Cs2AgCl (Cmcm), (001) surface, 9.8 Å film by hybrid DFT (HSE06) → conduction band minimum below the vacuum level 1.6 eV
fcc silver by SCC-DFTB (tight binding) → volume per atom 19 A^3/atom; vs experiment: volume = 17.05 Å³/atom (293 K, diffraction)
cubic zirconium dodecaboride (ZrB$_{12}$) (Fm$\bar{3}$m, cubic), (001) slab, 11.0 Å film by sX-LDA → WF 5.4 eV
tetragonal BaZn$_2$Sb$_2$ (barium zinc antimonide) (I4/mmm, tetragonal), antimony-site sulfur, 1 in 10 by BEEF-vdW (remark: doubtful: it includes the strain energy of another functional's geometry) → substitution energy E$_{sub}$ -0.9 eV
orthorhombic Ba$_2$Au$_3$CuAs$_4$ (barium gold copper arsenide) (C222, orthorhombic), gold-site lithium (5-fold site), 1 in 9 by vdW-DF-cx → DOS near E$_F$ (about ±0.4 eV) 0.365 states/eV per atom
hexagonal FeCoSi (iron cobalt silicide) (P$\bar{6}$2m, hexagonal), (10$\bar{1}$0) slab, 10.1 Å film by DFT (r2SCAN) → DOS near E$_F$ (about ±0.2 eV) 0.593 states/eV per atom, spin polarisation in the vicinity of the Fermi level -50.33 %, largest on-site spin moment 2.863 μ_B
orthorhombic MgVO$_3$ (magnesium vanadium oxide) (Cmcm, orthorhombic) by DFT (LDA) → largest on-site spin moment 1.102 μ_B
NbIrCo (Cmcm) by DFT (r2SCAN) → DOS near E$_F$ (about ±0.4 eV) 0.681 states/eV per atom
monoclinic Ni$_2$Ge$_3$O$_8$ (C2/m, monoclinic), (100) slab, 9.4 Å film by r2SCAN+rVV10 → net magnetization 0.3 μB/atom
tetragonal Mg$_2$AgAlTe$_4$ (magnesium silver aluminum telluride) (I$\bar{4}$2m, tetragonal), aluminum-site zinc, 1 in 5 by hybrid DFT (HSE06) (remark: doubtful: it includes the strain energy of another functional's geometry) → substitution energy E$_{sub}$ 1.5 eV
CuNiO2 (P63/mmc), Co substituting for Ni, 1 in 8 by vdW-DF-C09 → DOS near E$_F$ (about ±0.4 eV) 0.485 states/eV per atom, spin polarisation in the vicinity of the Fermi level 61.90 %, M$_{tot}$ per cell 6.508 μ_B, largest on-site spin moment 0.823 μ_B
monoclinic AuSn$_4$Sb$_2$ (gold tin antimonide) (C2/m, monoclinic), (110) slab, 7.9 Å film by vdW-DF → DOS near E$_F$ (about ±0.2 eV) 0.352 states/eV per atom